Calculated properties

According to r²SCAN, tin at the aluminum position (Sn_Al) in intermetallic LaAg₃Al in I4mm (substituted fraction x = 1/5) has a cell length a of 4.653 Å, a c-axis length of 10.34 Å, a ⟨d⟩ from the doped site to its 5 NNs of 2.778 Å and a ΔV_atom/V_atom of 1.872 %.
According to r²SCAN, Ti₅GeSb₂ in I4/mcm has a cell length a of 10.41 Å, a c-axis length of 5.175 Å, a D_calc of 6.573 g/cc, an average nearest-neighbour interatomic distance of 2.675 Å and a minimum interatomic distance of 2.587 Å.
According to r²SCAN, gamma-trititanium pentaoxide has a cell length a of 10.09 Å, a unit-cell edge length b of 5.029 Å and a c-axis length of 7.200 Å. When it is measured, a = 10.115, b = 5.074, c = 7.182 Å (on the paper's own axes).
According to HSE, Cu₂CdGeS₃Se in Cm has a cell length a of 7.912 Å, a unit-cell edge length b of 7.884 Å, a c-axis length of 6.630 Å, a D_calc of 4.844 g/cc, an average nearest-neighbour interatomic distance of 2.316 Å and a cell angle beta (conventional cell) of 126.1 degrees.
According to r²SCAN, SrLaAgSeTe₂ in Cmcm has a cell length a of 4.503 Å, a unit-cell edge length b of 14.71 Å and a c-axis length of 11.25 Å.
At the r²SCAN level, Pb substituting for Sn in In3SnBi in P-1 (1 in 6) shows a cell length a of 4.882 Å, a unit-cell edge length b of 5.013 Å, a c-axis length of 12.07 Å, a ⟨d⟩ from the doped site to its 12 NNs of 3.463 Å and a ΔV_atom/V_atom of 0.506 %.
According to r²SCAN, Cl substituting for N in rock-salt GaN in Fm-3m (1 in 27) has a cell length a of 4.271 Å, a ⟨d⟩ from the doped site to its 6 NNs of 2.363 Å and a ΔV_atom/V_atom of 3.916 %.
At the r²SCAN level, Pt substituting for Ag (site 2 of 3) in Ag5Cu4 in C2/m (1 in 20) shows a cell length a of 4.091 Å, a unit-cell edge length b of 4.068 Å, a c-axis length of 15.96 Å, a ⟨d⟩ from the doped site to its 13 NNs of 2.820 Å and a ΔV_atom/V_atom of -0.502 %.
According to r²SCAN, intermetallic WRh₃ in P6₃/mmc has a cell length a of 5.464 Å and a c-axis length of 4.344 Å. Measurements on it find a = 5.453, c = 4.35 Å (diffraction).
At the r²SCAN level, silver at the titanium position (Ag_Ti) in titanium gallium nitride Ti₂GaN in P6₃/mmc (substituted fraction x = 1/16) shows a cell length a of 3.010 Å, a c-axis length of 13.35 Å, a ⟨d⟩ from the doped site to its 3 NNs of 2.530 Å and a ΔV_atom/V_atom of 1.505 %.
According to r²SCAN, the platinum arsenide PtAs in P3̄m1 has a cell length a of 3.845 Å and a c-axis length of 6.061 Å.
According to r²SCAN, the zirconium manganese germanide ZrMnGe₂ in P4/nmm (remark: doubtful: the run may have ended in a false, metastable or unconverged electronic or spin state) has a cell length a of 3.755 Å and a c-axis length of 9.535 Å.
At the r²SCAN level, gold at the iridium position (Au_Ir) (site 4 of 4) in monoclinic barium iridium trioxide in C2/m (substituted fraction x = 1/6) shows a cell length a of 10.30 Å, a unit-cell edge length b of 5.712 Å, a c-axis length of 15.15 Å, a ⟨d⟩ from the doped site to its 6 NNs of 2.329 Å and a ΔV_atom/V_atom of 3.410 %.
At the r²SCAN level, cadmium at the indium position (Cd_In) (site 2 of 3) in In₃Al₃P₅As in P1 (substituted fraction x = 1/6) shows a cell length a of 4.019 Å, a unit-cell edge length b of 7.001 Å, a c-axis length of 10.72 Å, a ⟨d⟩ from the doped site to its 4 NNs of 2.556 Å and a ΔV_atom/V_atom of -0.180 %.
According to r2SCAN+D3(BJ), BaBi₄O₆Br₂ in I4/mmm has a cell length a of 3.965 Å and a c-axis length of 32.48 Å.
At the r²SCAN level, Ni substituting for Al in Fe2CoAl4 in I4/mmm (1 in 16) shows a cell length a of 5.609 Å, a c-axis length of 5.657 Å, a ⟨d⟩ from the doped site to its 6 NNs of 2.425 Å and a ΔV_atom/V_atom of -0.775 %.
At the r²SCAN level, tellurium at the selenium position (Te_Se) (next to 6 La) in lanthanum yttrium selenide La₄YSe₅ in I4/mmm (substituted fraction x = 1/25) shows a cell length a of 4.285 Å, a c-axis length of 30.30 Å, a ⟨d⟩ from the doped site to its 6 NNs of 3.161 Å and a ΔV_atom/V_atom of 0.838 %.
According to r²SCAN, lithium at the tin position (Li_Sn) in barium tin oxide BaSn₃O₄ in P6̄2c (substituted fraction x = 1/12) has a cell length a of 7.672 Å, a c-axis length of 6.059 Å, a ⟨d⟩ from the doped site to its 3 NNs of 1.866 Å and a ΔV_atom/V_atom of -0.114 %.
At the r²SCAN level, the calcium copper oxide CaCuO₂ in P4/mmm shows a cell length a of 3.834 Å and a c-axis length of 3.163 Å. In the lab, it shows a = 3.853, c = 3.177 Å (powder).
According to r2SCAN+D3(BJ), bismuth at the antimony position (Bi_Sb) in CdSb₂Se₄ in C2/m (substituted fraction x = 1/12) has a cell length a of 13.49 Å, a unit-cell edge length b of 4.033 Å, a ⟨d⟩ from the doped site to its 6 NNs of 2.972 Å and a ΔV_atom/V_atom of 0.022 %.
According to r²SCAN, the yttrium ruthenium antimonide YRuSb₂ in P4/nmm has a cell length a of 4.383 Å, a c-axis length of 9.603 Å, a D_calc of 7.805 g/cc, an average nearest-neighbour interatomic distance of 2.883 Å and a minimum interatomic distance of 2.614 Å.
At the GGA-PBEsol level, the barium gold nitride Ba₈AuN₂ in P1̄ shows a cell length a of 7.293 Å, a unit-cell edge length b of 9.225 Å and a c-axis length of 9.228 Å.
At the r²SCAN level, O substituting for N (next to 6 Hf) in Hf2ZrTiN4 in P3m1 (1 in 16) shows a cell length a of 3.106 Å, a c-axis length of 10.76 Å, a ⟨d⟩ from the doped site to its 6 NNs of 2.298 Å and a ΔV_atom/V_atom of 0.073 %.
According to r2SCAN+D3(BJ), Sc substituting for Zr (site 1 of 2) in HfZrSe2Te2 in P3m1 (1 in 6) has a cell length a of 3.860 Å, a c-axis length of 26.04 Å, a ⟨d⟩ from the doped site to its 6 NNs of 2.799 Å and a ΔV_atom/V_atom of -0.315 %.
At the r²SCAN level, tin at the indium position (Sn_In) (site 2 of 2) in ordered In₀.₇₅Al₀.₂₅N in Pmm2 (substituted fraction x = 1/12) shows a cell length a of 3.404 Å, a unit-cell edge length b of 6.874 Å, a c-axis length of 4.850 Å, a ⟨d⟩ from the doped site to its 4 NNs of 2.092 Å and a ΔV_atom/V_atom of 0.406 %.
According to r²SCAN, Ag₂HgSiS₂Se₂ in C2 has a cell length a of 13.00 Å, a unit-cell edge length b of 5.688 Å and a c-axis length of 5.726 Å.
According to GGA-PBEsol, a (112̄0)-oriented film of gadolinium platinum phosphide GdPtP (ca. 10 Å thick) has a cell length a of 3.876 Å, a unit-cell edge length b of 7.113 Å, an average nearest-neighbour interatomic distance of 2.548 Å and a z_max − z_min of the atomic positions of 8.464 Å.
At the r²SCAN level, intermetallic TiRu₃Al₂ in Cmmm shows a cell length a of 4.247 Å, a unit-cell edge length b of 12.71 Å, a c-axis length of 3.032 Å, a D_calc of 8.218 g/cc, an average nearest-neighbour interatomic distance of 2.595 Å and a minimum interatomic distance of 2.591 Å.
According to GGA-PBEsol, yttrium at the europium position (Y_Eu) in intermetallic EuPt₄In in F4̄3m (substituted fraction x = 1/4) has a cell length a of 7.570 Å, a ⟨d⟩ from the doped site to its 16 NNs of 3.161 Å and a ΔV_atom/V_atom of -0.356 %.
According to r²SCAN, ordered Sc₀.₈₇₅Al₀.₁₂₅N in Pmmm has a cell length a of 3.148 Å, a unit-cell edge length b of 6.290 Å and a c-axis length of 8.908 Å.
According to GGA-PBEsol, defect chalcopyrite CdAl2S4 in I-4 has a cell length a of 5.522 Å and a c-axis length of 10.14 Å. Experiment gives CdAl2S4 (I-4) a = 5.552, c = 10.103 Å (CdGa2S4 type).
According to rVV10, BiSb₃Te₃ in C2/m has a cell length a of 7.689 Å, a unit-cell edge length b of 4.436 Å and a c-axis length of 28.45 Å.